When Pb$_{5}$CdTe$_{6}$ (C2/m) (+1.5% uniaxial strain along [010]) is calculated with GFN1-xTB (tight binding), the energy relative to the unstrained cell is 0.994 meV/atom and the uniaxial stress, positive in tension is 0.681 GPa.
We ran DFT-LDA on Pb$_{4}$S$_{3}$Se (R$\bar{3}$m) and found that its volume is 25.1 Å³ per atom.
When BaCaTi2O6 (P4/mmm) is calculated with optB88-vdW (remark: doubtful), the hole mass (harmonic mean over directions) is 1.166 m_e.
When HfZrN$_{2}$ (P$\bar{6}$m2) (P-6m2 order with 50% unlike pairs) is calculated with PET-OMAD-S (machine-learned potential), the volume is 11.5 Å³ per atom.
We ran DFT (PBE) on L11 NiCu (R$\bar{3}$m) (+2% biaxial strain in the (0001) plane) and found that its calculated band gap is 0.00 eV.
We ran r2SCAN meta-GGA on ScBa$_{2}$NbO$_{6}$ (P4/mmm) (+4.5% biaxial strain in the (001) plane) and found that its calculated smallest direct gap is 1.019 eV.
When Sn$_{3}$Si (P3m1) is calculated with RPBE, the volume is 32.9 Å³ per atom.
We ran DFT (PBEsol) on Al$_{2}$GeSiO$_{7}$ (Cm) and found that its energy of formation is -2.61 eV per atom.
When SnSiO$_{4}$ (C2) (+1.2% biaxial strain in the (010) plane) is calculated with DFT (PBE) (remark: doubtful), the hole mass (harmonic mean over directions) is 1.960 m_e.
When CdZrTa$_{2}$O$_{8}$ (Cm) is calculated with HSE06@PBE, the calculated band gap is 4.90 eV.
We ran r2SCAN meta-GGA on Ir$_{3}$Pb (Pm$\bar{3}$m) (remark: without LO-TO splitting) and found that its top optical phonon is 167 cm⁻¹.
When HfTiC$_{2}$ (R$\bar{3}$m) is calculated with SCAN, the volume is 11.2 Å³ per atom.
We ran DFT (PBE) on Cu$_{6}$SnSb (Pmm2) (+3% uniaxial strain along [001]) and found that its longest distance from Cu to its first shell of neighbours is 3.209 Å and its mean transverse strain is -0.899 %.
When W$_{7}$Nb (C2/m) is calculated with PET-OMat-S (machine-learned potential), the energy of formation is -0.03 eV per atom.
When InAlN$_{2}$ (P3m1) (on the lattice of GaAlN2) is calculated with DFT (PBE), the calculated smallest direct gap is 0.911 eV. When Al0.5In0.5N (alloy, wurtzite, P63mc) is measured, the optical gap is 2.56 eV (film, sputtered on sapphire, degenerate n-type 10^20-10^21 cm-3, Burstein-Moss shifted).
We ran DFT (PBEsol) on Cd$_{2}$HgZnTe$_{4}$ (P3m1) (remark: doubtful: it includes the strain energy of another functional's geometry) and found that its energy of formation is -0.31 eV per atom.
We ran rSCAN on MgO (Fm-3m) (-3% uniaxial strain along [111]) and found that its hole mass (harmonic mean over directions) is 0.878 m_e.
When Cd5ZnS3Se3 (P3m1) is calculated with PBE+rVV10L, the mean electron mass is 0.09 electron masses.
We ran HSE03 on Sr3MgO4 (P4/mmm) (on the lattice of Ca3MgO4) and found that its calculated band gap is 3.88 eV.
We ran BLYP on CrSe (P6$_{3}$/mmc) and found that its density of states within about 0.2 eV of the Fermi level is 1.384 states/eV per atom, its mean Fermi velocity is 2.322 10⁵ m/s and its largest spin moment on one atom is 3.350 μB. When CrSe (P63/mmc) is measured, the ordered moment is 2.9 μB (powder, for Cr, in the basal plane, neutron diffraction).
When MnFePtPd (Pmmm) is calculated with MACE-MPA-0 (machine-learned potential) (remark: not the ground state), the lowest optical phonon at the zone centre (negative if imaginary) is 105.9 cm⁻¹.
When ScInGa$_{2}$O$_{6}$ (R3) (+3% biaxial strain in the (0001) plane) is calculated with DFT (PBE), the strain normal to the (0001) plane is -2.327 %.
When hcp Y (P63/mmc) (+0.75% uniaxial strain along [11-20]) is calculated with PET-OMat-S (machine-learned potential), the energy relative to the unstrained cell is 0.302 meV/atom and the uniaxial stress, positive in tension is 0.367 GPa.
When W$_{2}$MoO$_{9}$ (Cmmm) (-1.5% biaxial strain in the (001) plane) is calculated with DFT (PBEsol), the energy relative to the unstrained cell is 10.58 meV/atom and the mean in-plane stress, positive in tension is -7.302 GPa.